Crystal  Symmetry  Theory  Cell volume per atom [Å^3/atom]  experiment
cubic SrGa2O4  Fd-3m, cubic  r²SCAN  12.6  SrGa2O4 (P21/c): volume 14.42 Å³/atom (diffraction)